Computed values

Task: estimate the r2SCAN result for trigonal Tl₃Bi(AsO₄)₂ (space group No. 164).
Answer: average volume per atom 17.4 Å³/atom

Q: What does r2SCAN give for orthorhombic CaYAuSi₃ (space group No. 69)?
A: The average volume per atom is 20.5 Å³/atom.

Measurements on SrCoO3 (Pm-3m) find a volume of 11.23 Å³/atom (diffraction).
Task: estimate the r²SCAN+U result for orthorhombic SrCoO₃ (space group No. 20).
Answer: average volume per atom 11.4 Å³/atom

Q: What does r2SCAN give for hexagonal UIrGa (space group No. 189)?
A: The average volume per atom is 18.9 Å³/atom.

Task: estimate the r2SCAN result for orthorhombic Zr₅Co₂In₄ (space group No. 55).
Answer: average volume per atom 19.8 Å³/atom

Q: What does r2SCAN give for rhombohedral YZnAsS (space group No. 166)?
A: The average volume per atom is 22.0 Å³/atom.

Task: estimate the r2SCAN result for orthorhombic Ni₅Pt₆Zn (space group No. 65).
Answer: average volume per atom 13.3 Å³/atom

Experimentally, Mn5Si3 (P63/mcm) has a volume of 12.38 Å³/atom (diffraction).
Task: estimate the r2SCAN result for orthorhombic Mn₅Si₃ (space group No. 65).
Answer: average volume per atom 12.0 Å³/atom